Q: What does HSE06 give for tetragonal CsLuO2 in I-42d?
A: The computed electronic band gap is 4.53 eV.

Q: What does DD-r2SCANH with spin-orbit coupling give for tetragonal lithium calcium germanate (Li2CaGeO4) in I-42m?
A: The computed electronic band gap is 8.00 eV.

Task: estimate the HSE06 result for LiMnBi in P4/nmm.
Answer: computed electronic band gap 1.18 eV

Q: What does r2SCAN give for hexagonal K3Pd4Ag6Au5 in P6/mmm?
A: The computed electronic band gap is 0.00 eV.

Q: What does r2SCAN+rVV10 give for monoclinic (BrCl)2(BrF3) in Cm?
A: The computed electronic band gap is 2.02 eV.

Q: What does r2SCAN give for tetragonal Sc2Au2Sn in P4/mbm?
A: The computed electronic band gap is 0.00 eV.

Task: estimate the HSE06 result for orthorhombic TaO2I in Cmcm.
Answer: computed electronic band gap 1.52 eV

Q: What does r2SCAN+rVV10 give for orthorhombic K3Be4(P3O10)(PO4)2 in P2_12_12?
A: The computed electronic band gap is 5.52 eV.

Task: estimate the an optimally tuned hybrid with spin-orbit coupling result for KSbBr2Cl2 in P2/c.
Answer: computed electronic band gap 4.45 eV

Task: estimate the r2SCAN result for orthorhombic HgPbP14 in Pnma.
Answer: computed electronic band gap 1.57 eV

Task: estimate the HSE06 result for orthorhombic TlAgS in Pnma.
Answer: computed electronic band gap 1.10 eV

Q: What does HSE06 give for tetragonal palladium(II) sulfide (PdS) in P4_2/mmc?
A: The computed electronic band gap is 0.98 eV.
When PdS (P42/m) is measured, the band gap is 1.6 eV (approximate, n-type).

Q: What does HSE06 give for tetragonal ordered Mg0.5Hg0.5Se in I-42d?
A: The computed electronic band gap is 1.65 eV.

Q: What does HSE06 give for tetragonal Rb2CdCl2F2 in I4/mmm?
A: The computed electronic band gap is 5.40 eV.

Task: estimate the HSE06 result for Na2Zn(CO3)2 in R-3.
Answer: computed electronic band gap 5.74 eV

Task: estimate the HSE06 result for NaHS·H2O in C2/m.
Answer: computed electronic band gap 4.70 eV

Q: What does HSE06 give for rock-salt CaSe in Fm-3m?
A: The computed electronic band gap is 3.01 eV.
Experimentally, CaSe (Fm-3m) has a band gap of 3.85 eV (NaCl type, single crystal, 2 K, indirect, X conduction band to Γ valence band).

Task: estimate the HSE06 result for BeUO4 in Cmcm.
Answer: computed electronic band gap 3.74 eV

Task: estimate the HSE06 result for thiogallate-type cadmium aluminum selenide.
Answer: computed electronic band gap 3.08 eV
Experimentally, it has a band gap of 3.08 eV (13 K, optical energy gap).

Q: What does r2SCAN give for tetragonal Zn2AlSiP4 in I-42m?
A: The computed electronic band gap is 0.00 eV.

Task: estimate the r2SCAN+rVV10 result for hexagonal InMo3Se3 in P6_3/m.
Answer: computed electronic band gap 0.00 eV
In the lab, it shows a band gap of 0 eV (a metal, no gap).

Task: estimate the DD-r2SCANH with spin-orbit coupling result for trigonal In2PH4I3 in P3m1.
Answer: computed electronic band gap 3.00 eV

Task: estimate the r2SCAN result for hexagonal Hf3CuAu2Al3 in P-62m.
Answer: computed electronic band gap 0.00 eV

Q: What does rev-vdW-DF2 give for NbO2(OCN) in P21?
A: The computed electronic band gap is 2.34 eV.